{"formula": "CdP2O6", "sg": "P-31m", "xc": "DFT-HSE06", "calculated smallest direct gap [eV]": 6.665}
{"formula": "tetragonal Al2AsSb", "sg": "P-4m2, No. 115", "case": "+1.2% axial strain in the [001] direction", "xc": "DFT (LDA)", "calculated smallest direct gap [eV]": 0.660}
{"formula": "InAlN2", "sg": "I-42d", "expt.": "Al0.5In0.5N (alloy, wurtzite, P63mc): optical gap = 2.56 eV (film, sputtered on sapphire, degenerate n-type 10^20-10^21 cm-3, Burstein-Moss shifted)", "xc": "HSE06@PBE", "calculated smallest direct gap [eV]": 2.504}
{"formula": "trigonal InScN2", "sg": "P3m1, No. 156", "case": "constrained to the InAlN2 lattice", "xc": "DFT-PBEsol", "calculated smallest direct gap [eV]": 1.837}
{"formula": "In2GaP2As", "sg": "I-4m2", "xc": "HSE06@PBE", "calculated smallest direct gap [eV]": 1.131}
{"formula": "MgCN2", "sg": "R-3m", "case": "+2.4% biaxial strain in the (0001) plane", "xc": "HSE06@PBE", "calculated smallest direct gap [eV]": 5.652}
{"formula": "tetragonal GaAl3Sb2As2", "sg": "P-4m2, No. 115", "xc": "GW (G0W0 from PBE)", "calculated smallest direct gap [eV]": 1.460}
{"formula": "tetragonal KNa2CuO2", "sg": "I4mm, No. 107", "case": "pressurized to 12 GPa", "xc": "GW (G0W0 from PBE)", "calculated smallest direct gap [eV]": 4.078}
{"formula": "trigonal InAlP2", "sg": "P3m1, No. 156", "case": "biaxially strained by -4.5% in the (0001) plane, cell otherwise fixed", "expt.": "Al0.5In0.5P (alloy, F-43m): smallest direct gap = 2.61 eV (film, 6e+17 carriers per cm³, p-type cladding layer in laser structure, photoreflectance)", "xc": "B3LYP", "calculated smallest direct gap [eV]": 2.993}
{"formula": "B1 magnesia", "case": "(111) biaxial strain, ε = -1%", "expt.": "unstrained MgO (Fm-3m): band gap = 7.77 eV (reflectance)", "xc": "DFT-PBE", "calculated smallest direct gap [eV]": 4.875}
{"formula": "tetragonal rutile stannic oxide", "case": "(001) biaxial strain, ε = +1.5%", "expt.": "unstrained SnO2 (rutile, P42/mnm): band gap = 3.7 eV", "xc": "HSE06@PBE", "calculated smallest direct gap [eV]": 2.598}
{"formula": "AlBAs2", "sg": "P3m1", "xc": "DFT-PBEsol", "calculated smallest direct gap [eV]": 0.355}
{"formula": "α-magnesium dihydride", "sg": "P42/mnm, No. 136", "case": "pressurized to 2.5 GPa", "xc": "HSE06@PBE", "calculated smallest direct gap [eV]": 5.941}
{"formula": "HAlO2", "sg": "Pmn21", "xc": "DFT-HSE06", "calculated smallest direct gap [eV]": 7.980}
{"formula": "zinc-blende ZnS", "sg": "F-43m, No. 216", "case": "biaxially strained by +2.4% in the (001) plane, cell otherwise fixed", "expt.": "ZnS (sphalerite, F-43m): band gap = 3.8 eV (p-type)", "xc": "GW (G0W0 from PBE)", "calculated smallest direct gap [eV]": 3.095}
{"formula": "zinc-blende indium(III) phosphide", "sg": "F-43m, No. 216", "case": "(110) biaxial strain, ε = +2%", "expt.": "unstrained InP (zincblende, F-43m): band gap = 1.34 eV (300 K, direct)", "xc": "LDA (VWN)", "remark": "doubtful: the gap is so narrow that the bands may be crossed or inverted", "calculated smallest direct gap [eV]": 0.135}
{"formula": "tetragonal GaBAs2", "sg": "P-4m2, No. 115", "xc": "GW (G0W0 from PBE)", "calculated smallest direct gap [eV]": 1.201}
{"formula": "KO3Cl phase II", "sg": "R3m", "case": "on the lattice of KO3Br", "expt.": "unstrained KO3Cl (P21/m): band gap = 8.0 eV (reflection and photoemission yield spectra)", "xc": "DFT-PBEsol", "calculated smallest direct gap [eV]": 5.093}
{"formula": "tetragonal PbZnS2", "sg": "P-4m2, No. 115", "case": "constrained to the CdZnS2 lattice", "xc": "RPBE", "calculated smallest direct gap [eV]": 1.652}
{"formula": "tetragonal B2NP", "sg": "P-4m2, No. 115", "case": "(001) biaxial strain, ε = -1.5%", "xc": "DFT-PBEsol", "calculated smallest direct gap [eV]": 1.007}
{"formula": "tetragonal Al3PN2", "sg": "I-4m2, No. 119", "xc": "DFT-PBE", "remark": "doubtful: the gap is so narrow that the bands may be crossed or inverted", "calculated smallest direct gap [eV]": 0.581}
{"formula": "cubic boron nitride", "case": "(001) biaxial strain, ε = +1%", "expt.": "BN (hexagonal (layered), P63/mmc): smallest direct gap = 6.42 eV (film, 300 K, photocurrent excitation spectroscopy)", "xc": "RPBE", "calculated smallest direct gap [eV]": 8.561}
{"formula": "tetragonal AlB2P2As", "sg": "I-4m2, No. 119", "case": "+0.5% axial strain in the [001] direction", "xc": "HSE06@PBE", "calculated smallest direct gap [eV]": 1.445}
{"formula": "rhombohedral cadmium carbodiimide", "sg": "R-3m, No. 166", "xc": "DFT (LDA)", "calculated smallest direct gap [eV]": 2.419}